## NiPtO4 in P-3m1, -3% uniaxial strain along [0001], other dimensions held
HSE06 results
electron effective mass: 1.09 m_e

## La2CuSn6 in Amm2, +3% biaxial strain in the (001) plane
PET-OMAD-S (machine-learned potential) results
volume: 27.1 Å³/atom

## ScZrTaO6 in P-31c, #163
PBEsol results
hole mass (harmonic mean over directions): 1.093 m_e
shear modulus (Hill average): 87.22 GPa
Young's modulus (Hill average): 224.5 GPa
elastic constant C11: 350.7 GPa
elastic constant C12: 165.6 GPa

## NbWMoSe6 in Cm, #8, -1% biaxial strain parallel to (010)
rVV10 results
volume: 21.4 Å³/atom

## V2InO6 in C2/m, #12, (001) biaxial strain, ε∥ = +2.25%, ε⊥ = 0
PBEsol results
density of states within about 0.2 eV of the Fermi level: 0.367 states/eV per atom
spin polarisation near the Fermi level: 90.04 %
largest spin moment on one atom: 0.502 μB
energy relative to the unstrained cell: 12.50 meV/atom
mean in-plane stress, positive in tension: 7.899 GPa

## Rb2NbBr2I4 in I4/mmm
r2SCAN results
density: 4.344 g/cm³
mean distance to the nearest neighbour: 2.972 Å
lattice constant a: 8.258 Å
lattice constant c: 10.44 Å
mean distance from the Rb site to its 12 nearest neighbours: 3.988 Å

## CaPb3 in Pm-3m, -1% biaxial strain in the (001) plane
PBEsol results
lowest optical phonon at the zone centre (negative if imaginary): 41.07 cm⁻¹

## La4Rh2Cu3Au in Cm, #8, (001) biaxial strain, ε∥ = +2%, ε⊥ = 0
PBEsol results
mean distance to the nearest neighbour: 2.726 Å
shortest distance from La to its first shell of neighbours: 2.880 Å
longest distance from La to its first shell of neighbours: 3.402 Å

## Hf2FeSi in Cmcm
PBEsol results
volume: 15.9 Å³/atom

## ordered Ti0.25Zr0.75S1.5Se0.5 in R-3m, #166
PET-OMAD-S (machine-learned potential) results
shear modulus (Hill average): 26.93 GPa
Young's modulus (Hill average): 66.49 GPa
elastic constant C11: 74.89 GPa
elastic constant C12: 20.32 GPa
elastic constant C13: 23.17 GPa
elastic constant C33: 95.69 GPa

## IrCu4Ag4 in I4/mmm, #139
PBEsol results
density of states within about 0.2 eV of the Fermi level: 0.414 states/eV per atom
shear modulus (Hill average): 46.47 GPa
Young's modulus (Hill average): 127.0 GPa
elastic constant C11: 260.5 GPa
elastic constant C12: 84.41 GPa
elastic constant C13: 133.6 GPa

## SrTiIrGa in F-43m, #216
r²SCAN0 results
calculated smallest direct gap: 2.418 eV

## Pb in Im-3m, +0.5% uniaxial strain along [001]
LDA results
density of states within about 0.2 eV of the Fermi level: 0.558 states/eV per atom
mean Fermi velocity: 13.78 10⁵ m/s
energy relative to the unstrained cell: -0.117 meV/atom
uniaxial stress, positive in tension: -0.192 GPa

## CB4Cl6O in R3m, #160
HSE06+D3 results
calculated smallest direct gap: 5.476 eV

## ordered In0.4Ga0.6N in Cm, #8
PBEsol+D3 results
remark: doubtful: it includes the strain energy of another functional's geometry
formation energy: -0.55 eV/atom

## fluorite-type PtAl2 in Fm-3m, +1% uniaxial strain along [111]
HSE06 results
calculated band gap: 0.00 eV
experiment: unstrained PtAl2 (Fm-3m): band gap = 0 eV (a metal, no gap)

## ordered Cd0.4Hg0.4Zn0.2Se in I-4m2, #119
PET-OMAD-S (machine-learned potential) results
volume: 27.2 Å³/atom

## Hf4NiP in P4/mcc, #124
HSE06 results
density of states within about 0.4 eV of the Fermi level: 0.580 states/eV per atom

## CoRu5Sn6 in C2/m, #12, -2.4% biaxial strain parallel to (001)
PBEsol results
longest distance from Ru to its first shell of neighbours: 2.902 Å
strain normal to the (001) plane: 3.194 %

## Sr2La2NiW2O12 in R-3m, #166
r2SCAN results
largest spin moment on one atom: 1.649 μB
experiment: Sr2La2NiW2O12 (R-3): ordered moment = 1.84 μB (for Ni, 1.7 K, neutron powder diffraction)

## In5PSb4 in Cmmm, at 3 GPa
PBEsol results
density of states within about 0.2 eV of the Fermi level: 0.470 states/eV per atom

## Ti2ScN in R3m, on the lattice of Ti2InN
optPBE-vdW results
calculated band gap: 0.00 eV

## Sr2ScTaO6 in P4/mmm, #123
r2SCAN results
density: 6.173 g/cm³
mean distance to the nearest neighbour: 2.136 Å
lattice constant a: 4.045 Å
lattice constant c: 8.174 Å
mean distance from the Sr site to its 12 nearest neighbours: 2.880 Å

## PtAg3Cu4 in Pmm2, +1% biaxial strain in the (100) plane
r2SCAN results
volume: 14.3 Å³/atom